Computed values

compound & space group & case & functional & volume [Å^3/atom] & observed \\
\hline
tetragonal SnSb & P4/mmm, tetragonal & under uniaxial strain of +1.5% in the [110] direction & WC & 29 & unstrained SnSb (Fm-3m): volume = 28.79 Å³/atom (diffraction) \\
orthorhombic ZrCoAl & Amm2, orthorhombic & - & GGA-PBE & 16 & - \\
Mg2HfZrO6 & P4/mmm & - & MACE-MPA-0 (machine-learned potential) & 14 & - \\
rhombohedral Mo2As2O & R-3m, rhombohedral & under uniaxial strain of +1.5% in the [0001] direction & r²SCAN & 20 & - \\